Computed values

Re-Pt compound RePt₈ (I4/mmm) by r2SCAN meta-GGA => formation energy -0.1 eV atom⁻¹
ordered Ta₀.₅Nb₀.₅O₂ (C2/m) by QSGW => minimum vertical gap Eg,dir in qsGW 1.77 eV
ZnIn₂GeN₄ (Pc) by HSE06+D3 => theoretical Eg^dir 1.79 eV, theoretical fundamental gap including spin–orbit effects 1.79 eV, density 6.79 g/cm3, formation energy with respect to competing phases 18 meV atom⁻¹
Ho-Cu-Cd compound HoCu₄Cd (F4̄3m) by r2SCAN meta-GGA (remark: 4f moments left out) => net magnetization 0.0 Bohr magnetons per atom
ordered InSe₀.₅S₀.₅ (R3m) by r²SCAN+rVV10 => theoretical Eg 1.0 eV
La-Mg-Al compound LaMg₄Al₂ (Pnnm), without spin polarization by r2SCAN meta-GGA => formation energy -0.2 eV atom⁻¹
orthorhombic perovskite CaCrO₃, double counting: following, kelvin: 600 by r²SCAN+DMFT at 600 K => DMFT magnetic-ion character of the band-edge states (lesser of the two edge values, 0 if there is no gap or a broad band defines it) 0.00 %
Sr₄GeAs₄ (P4̄3n) by r²SCAN+rVV10 => bulk modulus K 48 GPa
CaTi(SO₄)₃ (R3c) by r2SCAN meta-GGA => theoretical Eg^dir 2.82 eV
HfZnGe2 (P4/nmm), (001) surface by r2SCAN meta-GGA (remark: on the Ge side of (001), N next to Ge and Hf, H to Ge) => r2SCAN dissociative adsorption energy of NH₃ (adjacent fragments) 0.07 eV
Sr2SiS4 (P21/m), (010) surface by r²SCAN+rVV10 => surface energy per unit area 0.5 J m-2
Zr-Mn-Ni compound Zr₃Mn₂Ni₄ (P1̄) by r2SCAN meta-GGA => G 82 GPa, tensile modulus 207 GPa
GeS (Cmcm) by HSE06 hybrid DFT => theoretical Eg^dir 0.71 eV, theoretical fundamental gap including spin–orbit effects 0.60 eV; vs measured: GeS (Pnma): smallest direct gap 1.59 eV (single crystal, 295 K, photoreflectance); GeS (phase not stated): band gap 1.65 eV (indirect, bulk)
manganese scandium oxide MnSc₂O₄ (Fd3̄m), neutral vacant O site by r²SCAN+U => net magnetic moment of the vacancy supercell relative to the pristine supercell 0.00 μ_B
ferroelectric SrBi₂Ta₂O₉ by QSGW with the vertex => vertex-corrected QSGW band gap 4.85 eV, minimum vertical gap Eg,dir at the vertex-corrected QSGW level 4.87 eV; vs measured: band gap 3.94 eV (photoconductivity)
SrNiZr7O16 (P1) by r²SCAN0 => formation energy -3.6 eV atom⁻¹